Simulation summary

formula, space group, case, experiment, method, remark, result
Nb₇ZrN₈, #65, -, -, r²SCAN, -, crystallographic density Dx 8.125 g/cm^3; average distance from each atom to its closest neighbor 2.185 Å; lattice constant a 6.259 Å; lattice parameter b 17.82 Å; lattice constant c 3.128 Å; average nearest-neighbor distance at the 6-coordinate Zr site 2.211 Å
HfWNb2O8, Pmmm, -, -, PBEsol, -, average volume per atom 12 A^3/atom
NbTaV₂O₈, #71, magnetic ordering: ferromagnetic, -, PBE, -, lattice constant a 6.041 Å; lattice parameter b 6.619 Å; lattice constant c 6.733 Å; crystallographic density Dx 6.214 g/cm^3; average distance from each atom to its closest neighbor 2.000 Å
wurtzite zinc telluride, #186, -, "ZnTe (sphalerite, F-43m): electronic permittivity = 7.28", PBEsol, doubtful, average high-frequency dielectric constant 8.779
SnZn₄SiO₈, #10, -, -, MACE-MPA-0 (machine-learned potential), without LO-TO splitting, highest-frequency Γ mode without LO–TO splitting 747 cm-1
ordered Ge₀.₅Si₂.₅C, #160, -, -, LDA, -, density of states within about 0.2 eV of the Fermi energy 0.246 states/eV per atom
CuAl, #166, lattice fixed to that of PtCu, -, PBEsol, -, density of states within about 0.2 eV of the Fermi energy 0.340 states/eV per atom; average electron speed at the Fermi level 8.763 10⁵ m/s; intraband plasma frequency ωp (isotropic average) 7.855 eV; intraband plasma energy for polarisation parallel to the basal plane 8.125 eV; Drude ħω_p (c-axis component) 7.286 eV; (ρλ)_avg over directions 8.148 10⁻¹⁶ Ω m²
BST50, #225, under biaxial strain of +2.4% in the (001) plane, -, PBE, -, effective mass of electrons 0.60 m_0
Hg5SeTe4, R3m, -, -, PET-OMAD-S (machine-learned potential), -, lowest ω_opt(Γ) (< 0 if imaginary) 12.16 cm-1
boron arsenide, #194, +4.5% uniaxial deformation along [112̄0], "unstrained BAs (zinc blende, F-43m): highest zone-centre phonon = 697.7 cm⁻¹ (single crystal, Raman spectroscopy)", LDA, without LO-TO splitting, highest-frequency Γ mode without LO–TO splitting 810 cm-1
HfTiGe2O8, Cm, -, -, PBE, -, E_f -2.4 eV atom⁻¹
ordered ZrSe₁.₅S₀.₅, -, 2D sheet, -, PW91, -, CBM depth below vacuum 5.3 eV
ordered WS₁.₅Se₀.₅, #8, under biaxial strain of -2% in the (100) plane, -, r²SCAN, doubtful: it includes the strain energy of another functional's geometry, energy difference ΔE with respect to the unstrained lattice 27.90 meV atom⁻¹
AlBN₂, #187, pressurized to 3 GPa, -, r²SCAN, -, theoretical minimum direct band gap 2.669 eV
ZrSc₂As₂Se₂, #47, under biaxial strain of +1% in the (001) plane, -, LDA, -, average volume per atom 22 A^3/atom
Sn₂Cs₂Cl₃I₃, #115, -, -, r²SCAN, doubtful: it includes the strain energy of another functional's geometry, E_f -1.4 eV atom⁻¹
SbAlPAs, #156, -, -, PBEsol, -, crystallographic density Dx 3.955 g/cm^3; average distance from each atom to its closest neighbor 2.485 Å; lattice constant a 3.878 Å; lattice constant c 8.209 Å; average nearest-neighbor distance at the 4-coordinate Sb site 2.891 Å
auricupride (Cu₃Au), -, -, formation enthalpy = -29 kJ/mol (320 K), PBE, -, E_f 0.0 eV atom⁻¹
Al₅GaSb₆, #156, -, -, r²SCAN, -, hole eff. mass (directional harmonic avg.) 0.169 m_0
B1 silver bromide, -, -, "hole mass = 1.71 m_e (single crystal, polaron mass; one of two values from band anisotropy, cyclotron resonance)", PBEsol, -, hole eff. mass (directional harmonic avg.) 0.495 m_0
wurtzite aluminum nitride, #186, -, "band gap = 6.2 eV (adamantine, 300 K)", PBE, -, theoretical Eg 4.1 eV
diamond-cubic germanium, -, -, "volume = 22.64 Å³/atom (298 K, diffraction)", LDA, -, average volume per atom 22 A^3/atom
tungsten ditelluride, -, 2D sheet, -, HSEsol, -, IP 5.1 eV
ordered In₀.₆Ga₀.₄Sb, #8, -2.4% uniaxial deformation along [100], -, r²SCAN, -, average volume per atom 32 A^3/atom